Computed values

Calculations on M-yttrium orthotantalate (space group C2/c) with DFT (r2SCAN) yield a volume of 12.3 Å³/atom. Measurements on YTaO4 (P2/c) find a volume of 12.21 Å³/atom (diffraction).
With DFT (r2SCAN), we obtain for Heusler LiAg2Sn a root-mean-square Fermi velocity of 12.62 10⁵ m/s, a plasma frequency along a of 7.25 eV, a plasma frequency along b of 7.25 eV and a plasma frequency along c of 7.25 eV.
With DFT (r2SCAN), we obtain for the (210) surface of HfTiW4 (space group F-43m) a surface energy of 3.31 J/m2.
With DFT (r2SCAN), we obtain for Sr3VO6 (space group Cmc21) a lowest optical vibration at Γ of 67 cm⁻¹.
With DFT (r2SCAN), we obtain for the (20-21) surface plane of AuPb (space group P63/mmc) a surface energy of 0.60 J/m2.
Calculations on Sc2In4O9 (space group P-3c1) with r2SCAN+rVV10 yield a formation energy of -2.54 eV/atom.
Calculations on Rb2PtAs2 (space group Cmcm) with r2SCAN+rVV10 yield a bulk modulus of 24 GPa.
With hybrid DFT (HSE06), we obtain for CoScTe (space group F-43m) a theoretical least direct gap of 1.74 eV.
Calculations on KTbTe4 (space group P4/nbm) with hybrid DFT (HSE06) yield a lattice thermal conductivity along a at 300 K by the Boltzmann equation in HSE06 of 1.65 W/(m K), a lattice thermal conductivity along b at 300 K by the Boltzmann equation in HSE06 of 1.65 W/(m K), a lattice thermal conductivity along c at 300 K by the Boltzmann equation in HSE06 of 0.39 W/(m K), a free path beyond which half of the heat is carried at 300 K by the Boltzmann equation in HSE06 of 17.3 nm, a mean lattice thermal conductivity with one isotope of each element at 300 K by the Boltzmann equation in HSE06 of 1.24 W/(m K) and a share of the heat-carrying phonons' scattering that is by four-phonon collisions at 300 K by the Boltzmann equation in HSE06 of 7.5 %.
Calculations on Cu2NiTeO6 (space group I212121) with Boltzmann equation in r2SCAN+U (remark: without scattering by spins) yield a ratio of the best direction's lattice thermal conductivity to the worst's at 300 K by the Boltzmann equation in r2SCAN+U of 1.05, a lattice thermal conductivity in its worst direction at 300 K by the Boltzmann equation in r2SCAN+U of 1.32 W/(m K) and a mean lattice thermal conductivity in r2SCAN+U at 300 K of 1.34 W/(m K).
With r2SCAN+U with the gap of HSE06, with independent particles, we obtain for Fe7Si4O16 (space group P21/c) a film's extinction coefficient k at 248 nm of 0.32 and a film's refractive index n at 248 nm of 2.00.
With DFT (r2SCAN), we obtain for Ag5Au3S4 (space group P1) a density of 7.69 g/cm³, an energy above competing phases of 35 meV/atom and a cohesive energy of 3.14 eV/atom.
With r2SCAN+rVV10, we obtain for alpha-bismuth sesquioxide (space group P21/c) a density of 9.52 g/cm³, an energy above competing phases of -50 meV/atom and a cohesive energy of 4.07 eV/atom. In the lab, it shows a density of 9 g/cm³ (bismite) and a cohesive energy of 3.5977 eV per atom (298.15 K, enthalpy of atomisation at 298 K).
With DFT (r2SCAN), we obtain for TlPt2Se3 (space group P-3m1) a lattice thermal conductivity in its best direction at 300 K by the Boltzmann equation in r2SCAN of 3.94 W/(m K).
Calculations on α-Al4SiC4 with a photodiode's simulation (drift-diffusion, with HSE06's gap and carriers and r2SCAN+rVV10's spectrum) (remark: for evenly absorbed light, since the calculation absorbs none) yield a photodiode bandwidth of 10.92 GHz and a saturation current density of 4826.7 A/cm².
With DFT (r2SCAN), we obtain for Rb2ZnCl4 (rubidium zinc chloride) (space group Pnma) a volume of 30.7 Å³/atom. When Rb2ZnCl4 (Pnma) is measured, the volume is 29.95 Å³/atom (diffraction).
With DFT (r2SCAN), we obtain for AuIn (space group Pm-3m) a formation energy of -0.10 eV/atom. Experiment gives AuIn (phase not stated) a formation enthalpy of -10.8 kcal/mol (298.15 K).
Calculations on MgGa5 (space group P-62m) with DFT (r2SCAN) yield a volume of 18.2 Å³/atom.
Calculations on ZnAl4As4Se (space group R3m) with r2SCAN+rVV10 yield a lattice thermal conductivity in its best direction at 300 K by the Boltzmann equation in r2SCAN of 29.07 W/(m K).
With DFT (r2SCAN), we obtain for Ruddlesden-Popper dibarium stannate (space group I4/mmm) a Debye mean of the sound speeds of 3.24 km/s, a highest sound speed in any direction of 5.47 km/s, a lowest sound speed in any direction of 2.57 km/s, an acoustic impedance of a polycrystal of 34.9 MRayl and a least lattice thermal conductivity at 300 K by Cahill's model of 0.86 W/(m K).
Calculations on AgZn2InSe4 (space group Pmn21) with r2SCAN+rVV10 yield a volume of 24.9 Å³/atom.
With DFT (r2SCAN), we obtain for Y3As2Te (space group Immm) a formation energy of -1.77 eV/atom.
Calculations on the (110) surface of ZrSb (space group P213) with r2SCAN+rVV10 yield a work function of 4.54 eV.
With r2SCAN, quasi-harmonic to first order, we obtain for MgRh2P (space group Cmcm) a mean linear thermal expansion at 300 K by r2SCAN of 13.2 10⁻⁶/K, a mean linear thermal expansion from 300 to 1000 K by r2SCAN of 14.2 10⁻⁶/K, a mean Grüneisen parameter at 300 K by r2SCAN of 1.96 and a thermal pressure coefficient at 300 K by r2SCAN of 5.20 MPa/K.
With DFT (r2SCAN), we obtain for La3Pd4Zn7 (space group C2/m) a shear modulus of 22 GPa and a Young's modulus of 62 GPa.
Calculations on Y3As2Se (space group Immm) with isotropic Eliashberg theory in r2SCAN yield a superconducting temperature by isotropic Eliashberg theory of 0.0 K.
With DFT (r2SCAN), we obtain for Ca5Pd6Ge6 (space group Im-3m) a width of the hyperbolic range of photon energy of 0.00 eV, a chroma C* of 12, a lightness L* of 75, a redness a* of -11, a yellowness b* of 6 and a least plasma energy over polarisations of 3.90 eV.
Calculations on ScNb2B6 (space group P6/mmm) with DFT (r2SCAN) yield a formation energy of -0.88 eV/atom.
With hybrid DFT (HSE06), we obtain for LaGeSbO6 (space group P312) (temperature: 300) a lattice thermal conductivity along c at 300 K by the Boltzmann equation in HSE06 of 7.64 W/(m K).
With DFT (r2SCAN), we obtain for Ni2GaO4 (space group Fd-3m) a magnetic moment of 0.43 μB/atom.
Calculations on perovskite BiRhO3 with hybrid DFT (HSE06) yield a theoretical band gap of 1.72 eV. As measured, it has a band gap of 1.3 eV (powder, diffuse reflectance).
Calculations on Y2PPo (space group I41/amd) with DFT (r2SCAN) yield a formation energy of -1.48 eV/atom.